First-principles data

scotlandite (O₃PbS), thallium at the lead position (TlPb), 1/6 substitution by LDA (remark: doubtful: it includes the strain energy of another functional's geometry) => substitution energy E_sub 2.0 eV
rhombohedral InN₂Sc in R3̄m, #166, (112̄0)-oriented surface, 9.8 Å thick film by PBE => CBM depth below vacuum 3.5 eV
tetragonal As₄CdGe₂Mg in I4̄, #82 by PBEsol => bulk modulus 60 GPa
Ga4TeSe3 in Cm, sheet, 2 layers by r2SCAN => E_vac − E_VBM 5.4 eV
WMo in Cmmm, (010) surface, 9.0 Å film by PBE => vacuum work function 4.7 eV
trigonal C₂SiW in P3m1, #156, tantalum at the tungsten position (TaW) (site 1 of 2), 1/8 substitution by PBEsol => lattice parameter a 3.093 angstrom, c 11.10 angstrom, average distance from the impurity site to the 4 nearest atoms 2.104 angstrom, lattice volume change on a per-atom basis 0.629 %
monoclinic HfSSe in C2/m, #12 by LDA (remark: doubtful: it includes the strain energy of another functional's geometry) => E_f -1.5 eV/atom
As2Se3 in P21/c by PBE+D3(BJ) => E_f -0.1 eV/atom; vs experimental value: formation enthalpy = -102.5 kJ/mol (monoclinic, 298.15 K)
monoclinic In₂O₃ in C2/m, #12, (1 0 0)-oriented surface, 5.8 Å thick film by PW91 => calculated minimum direct energy gap 0.836 eV; vs experimental value: bulk In2O3 (Ia-3): optical gap = 3.7 eV (roughly, the onset of strong absorption, above a weak onset, at an unstated temperature)
Cd6MgHg5S6Te6 in P31m by PET-OMat-S+D3(BJ) (machine-learned potential) => E_f -0.4 eV/atom
tetragonal AsIn₂P in P4̄m2, #115, neutral indium self-interstitial (Inᵢ), pure-element reservoirs, 32-atom supercell by PBE+D3 (remark: doubtful: it includes the strain energy of another functional's geometry) => formation energy E_f 2.8 eV
wollastonite (CaO₃Si) in P1̄, #2, neutral vacant oxygen site (VO) (site 1 of 9), 30 atoms per supercell by HSE06@PBE => calculated max. energy gap near E_F 5.567 eV, calculated energy separation between the highest filled and lowest empty states 5.567 eV
Ba2SrCl6 in P-62m by PBE+D4 => mean atomic volume 28 A^3/atom
1T-TiSe2 in P-3m1, sheet, 3 layers by PBE+D2 => N(E) within ~0.2 eV of E_F 0.275 states/eV per atom
Mo₃S₈W, ultrathin sheet by optB86b-vdW (remark: doubtful: it includes the strain energy of another functional's geometry) => E_f -1.0 eV/atom
CoFe, (010) slab, film thickness ~10 Å, {110}-oriented with respect to the parent cubic axes, Ru in place of the outermost Fe by optB88-vdW => vacuum work function 5.3 eV
trigonal GaIn₅N₆ in P3m1, #156, neutral vacant nitrogen site (VN) (site 3 of 6), pure-element reservoirs, 36-atom supercell by LDA (remark: doubtful: it includes the strain energy of another functional's geometry) => formation energy E_f 2.3 eV
Na12Au2CuAgO8 in Amm2 by WC (remark: doubtful) => hole effective mass (harmonic mean over directions) 8.486 mₑ
rhombohedral Sb₂SnTe₄ in R3̄m, #166, ultrathin sheet, layer count 2 by HSE06 => calculated energy gap 0.6 eV
cubic PtSc₂Zn in Fm3̄m, #225, (1 1 0)-oriented surface, 4.6 Å thick film by PBEsol => average nearest-neighbor distance 2.641 angstrom, slab thickness d between the centres of the outermost atoms 2.450 angstrom, minimum nearest-neighbour distance 2.592 angstrom
monoclinic AlGa₂Li₃S₆ in C2/m, #12 by PBEsol (remark: doubtful) => m_e* 0.49 mₑ
Ti3CoPd2Ge3 in Amm2, (010) surface, 5.7 Å film by WC (remark: doubtful: it includes the strain energy of another functional's geometry) => surface energy per unit area 2.2 J/m2
rhombohedral CdHgSTe in R3m, #160, (112̄0)-oriented surface, 4.4 Å thick film by PET-OMat-S (machine-learned potential) => surface energy per unit area 0.1 J/m2
scheelite-type O₄PbW by PBEsol => density ρ 8.499 g/cm3, average nearest-neighbor distance 1.932 angstrom, lattice parameter a 5.465 angstrom, c 11.91 angstrom, mean interatomic distance between tungsten and its 4 nearest neighbouring atoms 1.800 angstrom; vs experimental value: density = 8.46 g/cm³ (given as specific gravity), a = 5.5, c = 12.12 Å (scheelite, single crystal, X-ray diffraction)
rhombohedral Al₄As₃P in R3m, #160, oxygen at the phosphorus position (OP), 1/4 substitution by r2SCAN (remark: doubtful: the moment doesn't fit the electron count, so bands are partly filled on this k-mesh) => total magnetic moment per cell 0.781 μ_B, highest spin moment of any atom 0.108 μ_B
trigonal C₆Si₅Sn in P31m, #157, neutral vacant carbon site (VC) (site 3 of 3), pure-element reservoirs, 36-atom supercell by r2SCAN => formation energy E_f 3.9 eV
monoclinic GeSi₃ in Pm, #6, phosphorus at the germanium position (PGe) (site 1 of 3), 1/6 substitution by PBEsol => lattice parameter a 6.722 angstrom, unit-cell parameter b 3.882 angstrom, c 9.406 angstrom, average distance from the impurity site to the 4 nearest atoms 2.356 angstrom, lattice volume change on a per-atom basis -1.490 %
PbSe, (001) slab, ~9 Å thick, outermost Pb replaced by Ba by PBEsol => average nearest-neighbor distance 3.085 angstrom, height difference Δz between the highest and lowest atoms 6.291 angstrom, nearest-neighbor distance between a substituted site and the rest of the film 3.085 angstrom
orthorhombic NNaO₂ in Imm2, #44, tungsten at the sodium position (WNa), 1/8 substitution by PBEsol => calculated max. energy gap near E_F 1.083 eV, calculated energy separation between the highest filled and lowest empty states 0.097 eV; vs experimental value: undoped NNaO2 (Imm2): optical gap = 3.22 eV (77 K, optical absorption onset)
monoclinic GePt₂Si in P2₁/m, #11 by PBEsol => N(E) within ~0.4 eV of E_F 0.283 states/eV per atom
beta-tin Si in I4₁/amd, #141, neutral nitrogen interstitial defect (Nᵢ), 32 atoms per supercell by PBEsol => N(E) within ~0.4 eV of E_F 0.363 states/eV per atom
Si₄TaW, (010) slab, film thickness ca. 8 Å, Miller indices {001} in the underlying tetragonal lattice, Ge substitution at the outermost Si positions by PBEsol => vacuum work function 4.3 eV